Q: What does HSE06 give for monoclinic FeAsSe (space group P21/c, #14)?
A: The computed Eg^dir is 1.301 eV.
When it is measured, the band gap is 0.6 eV (arsenopyrite type, ceramic, thermal gap, from data at 600-900 K, resistivity versus temperature).

Q: What does HSE06+D3 give for a 2D form of trigonal HfP2O6F2 (space group P-3m1, #164) (1-layer)?
A: The computed Eg^dir is 6.813 eV.

Task: estimate the GW (G0W0@r2SCAN) result for the tetragonal RbLi2F3(100) surface (space group I4/mmm, #139) (5.8 Å thick film) (remark: doubtful).
Answer: computed Eg^dir 9.845 eV

Q: What does HISS+SOC give for trigonal YHBrI (space group P-3m1, #164)?
A: The computed Eg^dir is 4.429 eV.

Q: What does HSE06 give for orthorhombic ordered Ga0.6Al0.4P0.8Sb0.2 (space group Imm2, #44)?
A: The computed Eg^dir is 1.522 eV.

Task: estimate the HSEsol result for the monoclinic Rb2ZrCl4Br2(010) surface (space group C2/m, #12) (3.6 Å thick film).
Answer: computed Eg^dir 4.585 eV
In the lab, bulk Rb2ZrCl4Br2 (alloy, Fm-3m) shows an optical gap of 3.78 eV (optical band gap).

Task: estimate the r2SCAN+D3(BJ) result for the tetragonal K2CdSnS4(001) surface (space group I-42m, #121) (6.7 Å thick film).
Answer: computed Eg^dir 0.706 eV

Task: estimate the HLE16 result for a sheet of HBiSe2O6 (space group Cmc21) (1 layer).
Answer: computed Eg^dir 4.184 eV